Calculated properties

## CsK2P (Fm-3m), on the lattice of RbK2P
DFT-PBEsol results
remark: without LO-TO splitting
highest zone-center phonon: 135 cm⁻¹

## K6Ag2IBr3 (C2)
HISS results
remark: without LO-TO splitting
highest zone-center phonon: 128 cm⁻¹

## berndtite (SnS2) (P-3m1)
DFT (LDA) results
remark: doubtful: it relaxed to a cell whose proportions differ from the given one's by over 8%; without LO-TO splitting
highest zone-center phonon: 335 cm⁻¹
measured: highest zone-centre phonon 339 cm⁻¹ (single crystal, room-temperature far-infrared reflectivity)

## Sn5Ge4Si (Imm2), +1.5% [001]/[100] shear strain
DFT (r2SCAN) results
remark: without LO-TO splitting
highest zone-center phonon: 346 cm⁻¹

## TaW3Nb2 (Cmm2)
DFT-PBEsol results
remark: without LO-TO splitting
highest zone-center phonon: 221 cm⁻¹

## Ba2ZnH6 (P-3m1)
r2SCAN+D4 results
remark: without LO-TO splitting
highest zone-center phonon: 1243 cm⁻¹

## Hg2Zn3Se4Te (R3m)
BEEF-vdW results
remark: without LO-TO splitting
highest zone-center phonon: 209 cm⁻¹

## β-PbO2 (P42/mnm), +1.2% biaxial strain in the (100) plane
PET-OMAD-S (machine-learned potential) results
remark: without LO-TO splitting
highest zone-center phonon: 592 cm⁻¹
measured: unstrained PbO2 (P42/mnm): highest zone-centre phonon 653 cm⁻¹ (Raman)

## CdZn3SiO6 (R3m)
DFT (r2SCAN) results
remark: without LO-TO splitting
highest zone-center phonon: 678 cm⁻¹

## SnF4 (I-43m)
PBEsol+D3 results
remark: without LO-TO splitting
highest zone-center phonon: 589 cm⁻¹

## Ca3PbS4 (P4/mmm), at 2 GPa
DFT-PBEsol results
remark: without LO-TO splitting
highest zone-center phonon: 283 cm⁻¹

## Mg5S3Se2 (Cm)
DFT-PBEsol results
remark: without LO-TO splitting
highest zone-center phonon: 359 cm⁻¹

## CaBiPO6 (P312)
MACE-MPA-0 (machine-learned potential) results
remark: without LO-TO splitting
highest zone-center phonon: 659 cm⁻¹

## ScAgSSe (R3m)
DFT-PBEsol results
remark: without LO-TO splitting
highest zone-center phonon: 346 cm⁻¹

## Bi2OS2 (P4/nmm), +4.5% [001]/[100] shear strain
r2SCAN+D3(BJ) results
remark: without LO-TO splitting
highest zone-center phonon: 485 cm⁻¹

## HfIr2Ga (I4/mmm)
vdW-DF-cx results
remark: without LO-TO splitting
highest zone-center phonon: 205 cm⁻¹